DFT results

crystal	space group	system	observed	functional	result
tetragonal Ta<sub>2</sub>O<sub>5</sub>	I4/mmm, no. 139	-	Ta2O5 (Amm2): band gap = 4.0 eV (powder, diffuse reflectance); Ta2O5 (phase not stated): band gap = 3.9 eV	hybrid DFT (HSE06)	theoretical least direct gap 3.10 eV; theoretical band gap with spin-orbit coupling 2.60 eV
rhombohedral AlV<sub>2</sub>O<sub>4</sub>	R3m, no. 160	-	-	DFT (r2SCAN)	theoretical least direct gap 0.47 eV
SbF3	Ama2	-	optical gap = 4.3 eV (UV-vis-NIR absorption edge)	hybrid DFT (HSE06)	theoretical least direct gap 6.34 eV; theoretical band gap with spin-orbit coupling 5.81 eV
orthorhombic Cu<sub>3</sub>ScTe<sub>3</sub>	Imm2, no. 44	-	-	hybrid DFT (HSE06)	theoretical least direct gap 1.94 eV
La2Te2S	R-3m	-	-	HSE06+D3	theoretical least direct gap 1.51 eV; theoretical band gap with spin-orbit coupling 1.16 eV; density 5.69 g/cm³; energy above competing phases 298 meV/atom
hexagonal Cs<sub>5</sub>Ti<sub>4</sub>O<sub>6</sub>F<sub>9</sub>	P6<sub>3</sub>/mmc, no. 194	spin polarisation off	-	hybrid DFT (HSE06)	theoretical least direct gap 4.45 eV; density 4.83 g/cm³
orthorhombic MgSiP<sub>2</sub>	Pna2<sub>1</sub>, no. 33	-	MgSiP2 (chalcopyrite, I-42d): band gap = 2.03 eV, density = 2.3 g/cm³ (298 K, X-ray)	hybrid DFT (HSE06)	theoretical least direct gap 2.67 eV; density 2.27 g/cm³; energy above competing phases -66 meV/atom
monoclinic KSc<sub>3</sub>S<sub>5</sub>	C2/m, no. 12	-	-	hybrid DFT (HSE06)	theoretical least direct gap 2.55 eV
trigonal SnSb<sub>2</sub>I<sub>2</sub>	P-3m1, no. 164	-	-	hybrid DFT (HSE06)	theoretical least direct gap 1.02 eV
triclinic LiSiSe<sub>2</sub>	P-1, no. 2	-	-	hybrid DFT (HSE06)	theoretical least direct gap 2.81 eV; theoretical band gap with spin-orbit coupling 2.70 eV
Rh2Si3Te3	Pc	-	-	hybrid DFT (HSE06)	theoretical least direct gap 0.63 eV
keatite (SiO<sub>2</sub>)	P4<sub>3</sub>2<sub>1</sub>2, no. 96	-	SiO2 (P42/mnm): optical gap = 8.75 eV (single crystal, 290 K, optical absorption threshold)	hybrid DFT (HSE06)	theoretical least direct gap 7.61 eV